Computed values

Q: What does DFT-PBEsol give for an yttrium-on-calcium substitution in cubic perovskite RbCaH₃ (doped with 12.5% yttrium)?
A: The computed largest energy gap near the Fermi level is 2.723 eV and the computed occupied-unoccupied gap is 0.000 eV.

As measured, MgGeN2 (Pna21) has a band gap of 4.28 eV (film, optical transmittance).
Task: estimate the DFT-HSE06 result for an arsenic-on-nitrogen substitution in MgGeN₂ (#122) (1-in-20 replacement).
Answer: computed largest energy gap near the Fermi level 2.911 eV and computed occupied-unoccupied gap 2.911 eV

Q: What does r²SCAN+D3(BJ) give for a selenium-on-phosphorus substitution in rubidium zinc phosphide RbZnP (#187) (1-in-12 replacement)?
A: The computed largest energy gap near the Fermi level is 1.185 eV and the computed occupied-unoccupied gap is 0.000 eV.

Task: estimate the DFT-PBEsol result for a zinc-on-gallium substitution (site 1 of 3) in Ga₃Al₅P₇As (#160) (1-in-9 replacement).
Answer: computed largest energy gap near the Fermi level 1.107 eV and computed occupied-unoccupied gap 0.000 eV

Task: estimate the DFT-HSE06 result for neutral interstitial tellurium in cesium aluminum telluride CsAlTe₃ (#14) (cell size N_atoms = 40).
Answer: computed largest energy gap near the Fermi level 1.811 eV and computed occupied-unoccupied gap 1.811 eV

When undoped CdSe (P63mc) is measured, the band gap is 1.7 eV (300 K).
Task: estimate the DFT-HSE06 result for a neutral vacancy on the selenium sublattice (site 1 of 3) in cadmium selenide CdSe (#160) (cell size N_atoms = 24).
Answer: computed largest energy gap near the Fermi level 1.923 eV and computed occupied-unoccupied gap 1.923 eV

When BaO (Fm-3m) is measured, the band gap is 4.2 eV (single crystal).
Task: estimate the DFT-HSE06 result for NiAs-type BaO (#194).
Answer: computed largest energy gap near the Fermi level 3.807 eV and computed occupied-unoccupied gap 3.807 eV

In experiments on undoped LaSF (P4/nmm), the band gap is 2.71 eV (powder, diffuse reflectance).
Task: estimate the DFT-PBEsol result for Cl substituting for F in LaSF (Pnma) (1 in 8).
Answer: computed largest energy gap near the Fermi level 2.810 eV and computed occupied-unoccupied gap 2.810 eV

As measured, Ga2O3 (R-3c) has a band gap of 5.1 eV (α, corundum).
Task: estimate the DFT-HSE06 result for corundum-type Ga₂O₃.
Answer: computed largest energy gap near the Fermi level 4.646 eV and computed occupied-unoccupied gap 4.646 eV

Q: What does DFT-HSE06 give for Pd substituting for Ni in Mg2NiO4 (Imma) (1 in 8)?
A: The computed largest energy gap near the Fermi level is 1.995 eV and the computed occupied-unoccupied gap is 1.995 eV.

Task: estimate the rev-vdW-DF2 result for the lanthanum silver telluride La₅AgTe₈ (#82).
Answer: computed largest energy gap near the Fermi level 1.077 eV and computed occupied-unoccupied gap 1.077 eV

Task: estimate the DFT-r2SCAN result for a neutral H interstitial in CdHgZn4S6 (P3m1) (36-atom cell) (remark: doubtful: the moment doesn't fit the electron count, so bands are partly filled on this k-mesh).
Answer: computed largest energy gap near the Fermi level 1.037 eV and computed occupied-unoccupied gap 0.000 eV

Task: estimate the revM06 result for ordered Ga₀.₈₇₅Al₀.₁₂₅As (#42).
Answer: computed largest energy gap near the Fermi level 3.210 eV and computed occupied-unoccupied gap 3.210 eV

Q: What does SCAN+rVV10 give for neutral interstitial oxygen in ordered Cd₀.₅Zn₀.₅O (#122) (cell size N_atoms = 32)?
A: The computed largest energy gap near the Fermi level is 0.366 eV and the computed occupied-unoccupied gap is 0.366 eV.

Q: What does DFT-HSE06 give for a neutral vacancy on the scandium sublattice in scandium indium aluminum nitride Sc₃In₃Al₂N₈ (#156) (cell size N_atoms = 32)?
A: The computed largest energy gap near the Fermi level is 1.121 eV, the computed occupied-unoccupied gap is 1.121 eV, the M_tot per cell is 3 Bohr magnetons and the largest atomic spin magnetic moment is 0.647 Bohr magnetons.

Task: estimate the HSEsol result for the yttrium gold oxide YAuO₂ (#166).
Answer: computed largest energy gap near the Fermi level 3.537 eV and computed occupied-unoccupied gap 3.537 eV

Q: What does GW (G0W0 from r²SCAN) give for a sulfur-on-oxygen substitution (4-fold site) in bismuth indium oxide Bi₃InO₆ (#148) (1-in-24 replacement)?
A: The computed largest energy gap near the Fermi level is 3.006 eV and the computed occupied-unoccupied gap is 3.006 eV.

Q: What does DFT-PBEsol give for an antimony-on-tellurium substitution (site 2 of 2) in ordered CdS₀.₂Te₀.₈ (#8) (1-in-12 replacement)?
A: The computed largest energy gap near the Fermi level is 0.341 eV and the computed occupied-unoccupied gap is 0.000 eV.

Task: estimate the DFT-PBEsol result for a cadmium-on-tin substitution in Sn₆SiO₈ (#119) (1-in-12 replacement).
Answer: computed largest energy gap near the Fermi level 0.625 eV and computed occupied-unoccupied gap 0.625 eV

Task: estimate the optB88-vdW result for TiClI2 (Cmcm) (remark: doubtful: the moment doesn't fit the electron count, so bands are partly filled on this k-mesh).
Answer: computed largest energy gap near the Fermi level 0.523 eV and computed occupied-unoccupied gap 0.000 eV

Q: What does DFT (LDA) give for a bismuth-on-yttrium substitution (site 2 of 2) in yttrium manganese tin oxide Y₂MnSnO₆ (#146) (1-in-8 replacement)?
A: The computed largest energy gap near the Fermi level is 1.122 eV and the computed occupied-unoccupied gap is 1.122 eV.

Task: estimate the M06-SX result for ZnSiO₃ (#72).
Answer: computed largest energy gap near the Fermi level 5.734 eV and computed occupied-unoccupied gap 5.734 eV

Q: What does DFT (LDA) give for P substituting for Se (3-fold site) in RbTlCdSe2 (C2/m) (1 in 12)?
A: The computed largest energy gap near the Fermi level is 0.840 eV and the computed occupied-unoccupied gap is 0.000 eV.

Measurements on undoped AlSb (F-43m) find a band gap of 1.6 eV (300 K).
Task: estimate the DFT-HSE06 result for a germanium-on-aluminum substitution in aluminum antimonide AlSb (1-in-27 replacement) (remark: doubtful: the k-mesh, or the interpolation on it, may be too coarse).
Answer: computed largest energy gap near the Fermi level 0.520 eV, M_tot per cell 1 Bohr magnetons and largest atomic spin magnetic moment 0.131 Bohr magnetons

Task: estimate the DD-r²SCANH result for a neutral selenium-on-sulfur antisite (site 2 of 3) in In₈Te₂Se₃S₃ (#6) (cell size N_atoms = 32).
Answer: computed largest energy gap near the Fermi level 1.598 eV and computed occupied-unoccupied gap 1.598 eV

Task: estimate the CAM-B3LYP result for In5Ga2AsSb6 (P1).
Answer: computed largest energy gap near the Fermi level 2.175 eV and computed occupied-unoccupied gap 2.175 eV

In experiments on undoped BaCrO4 (Pnma), the band gap is 2.63 eV (powder, UV-visible diffuse reflectance).
Task: estimate the DFT-HSE06 result for a tungsten-on-chromium substitution in barium chromium oxide BaCrO₄ (#88) (1-in-10 replacement).
Answer: computed largest energy gap near the Fermi level 4.264 eV and computed occupied-unoccupied gap 4.264 eV

Task: estimate the B1WC result for Al₆PAs₅ (#115).
Answer: computed largest energy gap near the Fermi level 2.063 eV and computed occupied-unoccupied gap 2.063 eV

Task: estimate the RS-DDH result for a selenium-on-oxygen substitution (next to 2 Ge) in GdMnGe₂O₇ (#67) (1-in-28 replacement) (remark: doubtful).
Answer: computed largest energy gap near the Fermi level 2.354 eV

Task: estimate the DFT-PBEsol result for a neutral I-on-Br antisite in a sheet of Bi2O2BrI (24-atom cell).
Answer: computed largest energy gap near the Fermi level 1.548 eV and computed occupied-unoccupied gap 1.548 eV

Task: estimate the DFT-HSE06 result for As substituting for Se (next to 4 Cd) in Cd3Zn2Se3Te2 (P1) (1 in 9).
Answer: computed largest energy gap near the Fermi level 1.230 eV and computed occupied-unoccupied gap 0.000 eV

Task: estimate the r²SCAN+D3(BJ) result for a neutral Ne interstitial in KTlSe2 (I4/mcm) (32-atom cell).
Answer: computed largest energy gap near the Fermi level 1.248 eV and computed occupied-unoccupied gap 1.248 eV